Computed values

Formula & Space group & expt. & Method & Formation energy [eV/atom] \\
\hline
rhombohedral In(NO2)3 & R-3, #148 & - & r²SCAN & -0.4 \\
monoclinic Cs2BiCu3S4 & C2/m, #12 & - & r²SCANh & -0.7 \\
monoclinic Y2In3N5 & P2/m, #10 & - & r²SCAN & -0.7 \\
YAu3O6 & P-1 & - & r²SCAN & -1.1 \\
Ca2YP & P4/nmm & - & r²SCAN & -0.9 \\
Ta6Co6Si & P63/mmc & - & r²SCAN & -0.3 \\
tetragonal HfPd6Ga & P4/mmm, #123 & - & r²SCAN & -0.7 \\
Fe2VO5 & P-1 & - & r²SCAN+U & -1.9 \\
orthorhombic Ti2Ni4P3 & Pnma, #62 & - & r²SCAN+rVV10 & -0.9 \\
rhombohedral BaCoGaN2 & R-3m, #166 & - & r²SCAN & -0.3 \\
orthorhombic CoPd17Ge3Si6 & Amm2, #38 & - & r²SCAN & -0.6 \\
monoclinic Ag2TiSnO6 & P2, #3 & - & r²SCAN+rVV10 & -1.6 \\
orthorhombic IrO(NO3)2 & Cmcm, #63 & - & r²SCAN+rVV10 & -0.4 \\
rhombohedral Sc2OH4 & R3m, #160 & - & r²SCAN & -1.3 \\
triclinic Ba2CuTe3 & P-1, #2 & - & r²SCAN & -1.4 \\
ThC & P-3m1 & ThC (Fm-3m): formation enthalpy = -125.6 kJ/mol (298 K) & r²SCAN & -0.4 \\
Ir2PdGe & Cm & - & r²SCAN & -0.1 \\
orthorhombic Ca2Si & Pnma & formation enthalpy = -168 kJ/mol (powder, 298 K, Knudsen effusion mass spectrometry and microbalance) & r²SCAN+rVV10 & -0.6 \\
MnFeF6 & C2/c & - & r²SCAN+U & -2.7 \\
CdBeO2 & P-421m & - & r²SCAN & -2.0 \\
monoclinic lanthanum aluminium oxide (LaAlO3) & C2/c, #15 & La2Al2O6 (R-3c): formation enthalpy = -3588 kJ/mol (298 K) & r²SCANh & -3.5 \\
NaRuO3 & Imma & - & r²SCAN & -1.4 \\
orthorhombic Y2Ge & Pnma, #62 & - & r²SCAN & -0.8 \\
monoclinic Zn2ZrGeN4 & P2_1/c, #14 & - & r²SCAN & -0.6 \\